DFT results

According to DFT-LDA, tetragonal TiPtAl5 (P4/mmm) has a density of states within about 0.2 eV of the Fermi level of 0.488 states/eV per atom.
At the r2SCAN+D3(BJ)-ATM level, tetragonal Cd2GeSiN4 (I-4) shows a calculated band gap of 1.74 eV.
At the HSE03 level, C11b Ti2Pd shows a calculated band gap of 0.00 eV.
At the MN12-SX level, orthorhombic Al2B4N3P3 (C222) (+3% uniaxial strain along [100], other dimensions held) shows a calculated smallest direct gap of 1.522 eV.
According to mBEEF, tetragonal TiTa2Nb5 (I4/mmm) has an energy of formation of 0.01 eV/atom.
According to MEAM (force field), cubic AlN (F-43m) (at 6 GPa) has a volume of 10.2 Å³/atom. Experiment gives AlN (P63mc) at ambient pressure a volume of 10.43 Å³/atom (diffraction).
According to PBEsol+U, orthorhombic Mg2Cd3S4Se (Imm2) has a mean electron mass of 0.17 m_e.
At the rSCAN level, ZrMoSe3Te (P3m1) shows a calculated band gap of 0.00 eV.